{"formula": "trigonal GaPbO3", "sg": "P-31m", "case": "on the lattice of AlPbO3", "xc": "MACE-MPA-0 (machine-learned potential)", "remark": "without LO-TO splitting", "highest Γ-point phonon frequency [cm^-1]": 563}
{"formula": "CdZn3GeO6", "sg": "R3m", "case": "on the lattice of CdZn3SnO6", "xc": "DFT-r2SCAN", "min. optical phonon freq. at Γ (imag. as negative) [cm^-1]": 45.16}
{"formula": "hexagonal zinc telluride", "sg": "P6422", "case": "-2.4% uniaxial strain along [1-100]", "measured": "unstrained ZnTe (F-43m): volume = 28.08 Å³/atom (diffraction)", "xc": "PET-MAD-S 1.6 (machine-learned potential)", "V/N [Å³ per atom]": 25.6}
{"formula": "orthorhombic BaSnZnSb2", "sg": "Cmc21", "case": "at 3 GPa", "xc": "HSE03", "computed band gap [eV]": 0.00}
{"formula": "cubic TiNiCuAl", "sg": "F-43m", "case": "-0.5% biaxial strain in the (001) plane", "xc": "HSE12s", "computed band gap [eV]": 0.00}
{"formula": "cubic HfZrRe4", "sg": "F-43m", "xc": "mBEEF", "formation energy [eV atom⁻¹]": -0.38}
{"formula": "monoclinic LiScSSe", "sg": "Cc", "xc": "TASK", "electron effective mass [m_e]": 1.22}
{"formula": "TlLiCu2Br4", "sg": "I222", "xc": "HSEsol", "electron effective mass [m_e]": 0.54}
{"formula": "tetragonal TaAg2Cu3", "sg": "P4mm", "xc": "DFT-HSE06", "min. optical phonon freq. at Γ (imag. as negative) [cm^-1]": 70.17}
{"formula": "orthorhombic W2NbSi6", "sg": "Fmmm", "xc": "rMS-RPBEl", "electronic density of states near the Fermi level (within about 0.2 eV) [states/eV per atom]": 0.267}
{"formula": "CsTlCaBrI3", "sg": "Imm2", "xc": "HISS", "computed band gap [eV]": 4.52}
{"formula": "trigonal VW2", "sg": "P-3m1", "xc": "RPA@r2SCAN", "formation energy [eV atom⁻¹]": -0.10}
{"formula": "yavapaiite-type BaGeP2O8", "sg": "C2/m", "measured": "volume = 12.95 Å³/atom (293 K, diffraction)", "xc": "SCAN+rVV10", "V/N [Å³ per atom]": 12.8}
{"formula": "SrCaMgSe3", "sg": "C2/c", "xc": "AM05", "formation energy [eV atom⁻¹]": -1.70}
{"formula": "rhombohedral MgPdO3", "sg": "R-3", "xc": "DFT-PBEsol", "V/N [Å³ per atom]": 10.5}
{"formula": "orthorhombic Fr3CsBr4Cl4", "sg": "Amm2", "xc": "PET-MAD-S 1.6 (machine-learned potential)", "min. optical phonon freq. at Γ (imag. as negative) [cm^-1]": 26.41}